First-principles data

Al4V2O9 in P-3c1, trigonal by hybrid DFT (HSE06) → theoretical band gap 2.6 eV
BeWO4 in P2/c by hybrid DFT (HSE06) → theoretical band gap 4.8 eV
Li2Ta4O11 in R-3c, rhombohedral by an optimally tuned hybrid with spin-orbit coupling → theoretical band gap 5.5 eV
BeIn2S4 in I-42m, tetragonal by hybrid DFT (HSE06) → theoretical band gap 2.8 eV
TiSn2O4 in P42/mbc, tetragonal by r2SCAN+rVV10 → theoretical band gap 1.2 eV; vs observed: band gap = 1.5 eV (powder, surface photovoltage spectroscopy)
Na3SbO4 in P2/c by hybrid DFT (HSE06) → theoretical band gap 4.1 eV
Ce2Rh4Pt2B in P4/mmm, tetragonal by DFT (r2SCAN) → theoretical band gap 0.0 eV
Ni2GaGe3 in P-4m2, tetragonal by DFT (r2SCAN) → theoretical band gap 0.0 eV